DFT results

P63/mmc Zr(0001) on F-43m AlAs(110) | r²SCAN+rVV10 (remark: this method failed a lab check: work of separation) | separation work: 2.57 J m⁻²
tetragonal Ti$_{5}$Si$_{4}$(100)/hexagonal NiSb(0001) | r²SCAN+rVV10 | d$_{min}$ (film–substrate): 2.24 angstrom
BaZrN$_{2}$ in #129 | DD-r²SCANH with spin-orbit coupling | calculated band gap: 2.3 eV [measured: band gap 1.97 eV (polycrystal, optical absorption edge)]
cubic CsH(100)/cubic BaS(100) heterojunction | r²SCAN+rVV10 with HSE06 band edges | ΔE$_{v}$ (CsH relative to BaS): -0.142 eV | ΔE$_{c}$ (CsH relative to BaS): 0.0141 eV
OsSi/a-HfO$_{2}$ interface | r²SCAN with HSE06 band edges (remark: a learned potential made the glass; doubtful) | E$_{F}$ − E$_{v}$ at the interface: 3.85 eV
Cmcm InBr(010) on F-43m InP(110) | r²SCAN+rVV10 | separation work: 0.426 J m⁻² | d$_{min}$ (film–substrate): 2.62 angstrom | dipole potential step across the interface: -0.709 eV
Pnma TiSi(001) on Cc Cu2SnS3(010) | r²SCAN+rVV10 | d$_{min}$ (film–substrate): 2.17 angstrom | dipole potential step across the interface: -0.890 eV
UZnAs$_{2}$ in #129 | r²SCAN (remark: the magnetic order is undecided) | maximum atomic magnetic moment μ$_{max}$: 2.56 μB | volume magnetization μ$_{0M}$: 0.44 T | absolute DOS spin polarization at E$_{F}$: 55 %
Pd(111) on top of KCl(001) | r²SCAN+rVV10 with HSE06 band edges | E$_{c}$ − E$_{F}$ at the interface: 3.16 eV
amorphous La0.6Si0.4O1.46N0.16 on GaN | r²SCAN with hybrid band edges (remark: a learned potential made the glass) | hole tunneling barrier: 0.0270 eV
tetragonal AlInAs$_{2}$(100) [zincblende (110)]/cubic BaZrO$_{3}$(110) heterojunction | r²SCAN+rVV10 with HSE06 band edges | ΔE$_{v}$ (AlInAs$_{2}$ relative to BaZrO$_{3}$): 3.47 eV | ΔE$_{c}$ (AlInAs$_{2}$ relative to BaZrO$_{3}$): 0.193 eV
hexagonal PtSb(10-10)/tetragonal Cu$_{2}$S(100) | r²SCAN+rVV10 | d$_{min}$ (film–substrate): 2.59 angstrom | dipole potential step across the interface: -0.643 eV